Simulation summary

Calculations on beta-Si3N4 (P63/m) (+0.5% biaxial strain in the (0001) plane) with GGA-PBEsol yield a volume of 11 Å³ per atom. In experiments on unstrained Si3N4 (P63/m), the volume is 10.42 Å³/atom (diffraction).

With DFT-LDA, we obtain for a two-dimensional structure of GeSb2SeTe3 (remark: doubtful: the gap is so narrow that the bands may be inverted) a mean electron effective mass of 0.10 electron masses.

Calculations on PdCuNiSn (Pmn21) with GGA-PBE yield a volume of 15 Å³ per atom.

Calculations on MgZnPI (P3m1) (+0.8% biaxial strain in the (0001) plane) with PET-OMat-S (machine-learned potential) yield a lowest optical phonon at the zone centre (negative if imaginary) of 46.70 cm⁻¹.

Calculations on Mg9GdPb4 (I4/mcm) with PBE+U yield a volume of 26 Å³ per atom.

With HSE06+D3(BJ)-ATM, we obtain for AlB3As4 (Imm2) a theoretical band gap of 0.9 eV.

Calculations on LuGa3 (Pm-3m) with rev-vdW-DF2 yield a bulk modulus of 71 GPa.

Calculations on CrSb2 (Pnn2) (-1.2% uniaxial strain along [010]) with GGA-PBEsol yield a volume of 22 Å³ per atom. Experiment gives unstrained CrSb2 (Pnnm) a volume of 22.59 Å³/atom (diffraction).

With PBE0@PBE, we obtain for WMoO6 (Imma) (+5.4% shear strain between [010] and [001]) a theoretical band gap of 2.4 eV.

With MACE-MPA-0 (machine-learned potential), we obtain for Mg2Zn3O5 (Imm2) (-4.5% uniaxial strain along [100]) a volume of 12 Å³ per atom.

Calculations on Pb2ZrTiO6 (P4/mmm) with LAK (remark: doubtful: it includes the strain energy of another functional's geometry) yield a formation energy of -2.7 eV per atom.

Calculations on Cs2LiLaF6 (Fm-3m) with BLYP (remark: without LO-TO splitting) yield a highest zone-center phonon frequency of 414 cm⁻¹.

With CHGNet 0.3.0 (machine-learned potential), we obtain for cubic GeTe a volume of 27 Å³ per atom. When it is measured, the volume is 26.81 Å³/atom (diffraction).

Calculations on In2TeS (Fmmm) with r²SCAN (remark: doubtful: the gap is so narrow that the bands may be inverted) yield a mean electron effective mass of 0.55 electron masses.

Calculations on Sn2SiGeO8 (Immm) (+3% biaxial strain in the (001) plane, other dimensions held) with GGA-PBE yield a mean electron effective mass of 0.15 electron masses.

Calculations on BaTi2SnO6 (P4/mmm) with MACE-MPA-0+D3(BJ) (machine-learned potential) yield a bulk modulus of 185 GPa.

With GGA-PBE, we obtain for W3Mo3B2P2 (Amm2) (+2% biaxial strain in the (001) plane) a theoretical band gap of 0.0 eV.

Calculations on Sn3Si5 (C2/c) with PBE0 yield a theoretical smallest direct gap of 1.726 eV.

With GGA-PBEsol, we obtain for Ge2Bi2SeTe4 (Cm) a volume of 30 Å³ per atom.

Calculations on SnGeSi2O8 (Immm) (+3% shear strain between [001] and [100]) with GGA-PBEsol (remark: without LO-TO splitting) yield a highest zone-center phonon frequency of 879 cm⁻¹.

With GGA-PBEsol, we obtain for rutile TiO2 (P42/mnm) a volume of 10 Å³ per atom. As measured, it has a volume of 10.41 Å³/atom (diffraction).

With MACE-MPA-0 (machine-learned potential), we obtain for InAlO3 (R3c) (on the lattice of GaAlO3) a lowest optical phonon at the zone centre (negative if imaginary) of 151.0 cm⁻¹.

Calculations on Ba2CuWO6 (P4/mmm) (P4/mmm order with 67% unlike pairs) with GGA-PBE (remark: doubtful: it includes the strain energy of another functional's geometry) yield an energy relative to the Fm-3m order of 43.13 meV/atom.

Calculations on Sr2ZrSnO6 (P4/mmm) with optB88-vdW yield a mean electron effective mass of 0.32 electron masses.